Calculated properties

In4BPAs4 (Imm2) was studied in DFT (PBEsol), where its volume equals 24.3 Å^3/atom. TaW4Co4 (I4/mmm) was studied in DFT (PBEsol), where its volume equals 13.4 Å^3/atom. Within r2SCAN+D3(BJ), Ga3BN2Sb2 (Pm) is found to have a volume of 16.8 Å^3/atom. Within hybrid DFT (HSE06), ordered KSn2Se0.5S3.5 (P1) is found to have a volume of 30.9 Å^3/atom. Within DFT (r2SCAN), Mn2FeMoO6 (R3) (remark: doubtful: the run may have ended in a false, metastable or unconverged electronic or spin state) is found to have a volume of 10.5 Å^3/atom. ordered Al0.5Ga0.5N (P3m1) (uniaxial [11-20] strain of +1.2%) was studied in hybrid DFT (HSE06), where its volume equals 10.9 Å^3/atom. Within DFT (r2SCAN), Ni8FeCo (Cmmm) is found to have a volume of 10.7 Å^3/atom. YAgSSe (P21) (at p = 4 GPa) was studied in hybrid DFT (HSE06), where its volume equals 21.9 Å^3/atom. SrAg2Te2 (P-3m1) was studied in DFT (PBEsol), where its volume equals 28.0 Å^3/atom. Within DFT (PBEsol), Ru3Ir2Co2 (R-3m) is found to have a volume of 12.9 Å^3/atom. Within PET-OMat-S (machine-learned potential), RbIn2GaI4 (P2/m) is found to have a volume of 44.3 Å^3/atom. LiAgC2 (P-6m2) (-3% biaxial strain in the (0001) plane) was studied in hybrid DFT (HSE06), where its volume equals 15.9 Å^3/atom. Within DFT (r2SCAN), In4Ga2P5As (P3m1) (+1.5% uniaxial strain along [1-100]) is found to have a volume of 24.5 Å^3/atom. Ni2AgAl4 (R3m) was studied in DFT (PBEsol), where its volume equals 14.1 Å^3/atom. Within DFT (r2SCAN), cubic perovskite SrNbO3 is found to have a volume of 13.2 Å^3/atom. As measured, SrNbO3 (Pnma) has a volume of 13.07 Å³/atom (diffraction). Within hybrid DFT (HSE06), TaWV2C4 (C2/m) is found to have a volume of 9.7 Å^3/atom.